Calculated properties

crystal & space group & case & theory & remark & result & experiment \\
\hline
orthorhombic VGaO$_{4}$ & Cmmm & - & PW91 & - & calculated band gap E$_{g}$ 0.41 eV & - \\
hexagonal HCdOCl & P6$_{3}$mc & ε_[11$\bar{2}$0] = +2.4%, uniaxial & PBE & without LO-TO splitting & maximum zone-center phonon frequency (no LO-TO splitting) 3644 1/cm & - \\
monoclinic MoWTaP$_{3}$ & Cm & biaxial ε$_{∥}$ = -3%, (100) plane & PBE & - & N(E) within ~0.2 eV of E$_{F}$ 0.468 states/eV per atom; total energy per atom referenced to zero strain 36.65 meV per atom; ⟨σ$_{∥}$⟩ (tension positive) -13.52 GPa & - \\
double perovskite AlSr$_{2}$SbO$_{6}$ & - & - & LAK & - & V/N 11.9 Å3/atom & - \\
hexagonal ZnSe & P6$_{3}$mc & keeping the ZnS lattice & PBEsol & - & bulk modulus B 123 GPa & unstrained ZnSe (zincblende, F-43m): bulk modulus 62 GPa (ultrasonic) \\
rock-salt LiBr & Fm-3m & - & RPBE & - & V/N 22.1 Å3/atom & volume 20.81 Å³/atom (diffraction) \\
orthorhombic ZrAlLuO$_{5}$ & Amm2 & at a pressure of 6 GPa & MACE-MPA-0 (machine-learned potential) & - & V/N 12.9 Å3/atom & - \\
BN & Fmm2 & +1.2% biaxial strain in the (010) plane & GFN1-xTB (tight binding) & without LO-TO splitting & maximum zone-center phonon frequency (no LO-TO splitting) 1185 1/cm & unstrained BN (hexagonal, P63/mmc): highest zone-centre phonon 1370 cm⁻¹ (Lorentz oscillator parameters from literature infrared data) \\
hexagonal SnCu & P6/mmm & biaxial ε$_{∥}$ = -1.2%, (0001) plane & SevenNet-0 (machine-learned potential) & - & V/N 19.4 Å3/atom & unstrained SnCu (P63/mmc): volume 19.33 Å³/atom (diffraction) \\
Cd3ZnSe4 & Pm & - & r2SCAN & - & V/N 27.3 Å3/atom & - \\
rhombohedral Cd$_{2}$SbI & R$\bar{3}$m & - & PBE & - & enthalpy of formation -0.19 eV atom⁻¹ & - \\
Sn$_{2}$ZrS$_{6}$ & - & isolated sheet & PBE & - & E$_{vac}$ − E$_{CBM}$ 5.71 eV & - \\
orthorhombic Sn$_{8}$AuCo & C222 & - & PBE & - & N(E) within ~0.2 eV of E$_{F}$ 0.413 states/eV per atom; Voigt–Reuss–Hill shear modulus 26.96 GPa; Hill-averaged Young's modulus 69.55 GPa & - \\
orthorhombic NiPt$_{5}$Ge$_{3}$Si & Amm2 & ε_[100] = -3%, uniaxial & PBEsol & - & calculated band gap E$_{g}$ 0.00 eV & - \\
InGaSSe & P3m1 & - & PBE+D3(BJ) & - & enthalpy of formation -0.57 eV atom⁻¹ & - \\
cubic AuNi$_{3}$ & Fm$\bar{3}$m & - & PET-OMat-S (machine-learned potential) & - & enthalpy of formation 0.15 eV atom⁻¹ & - \\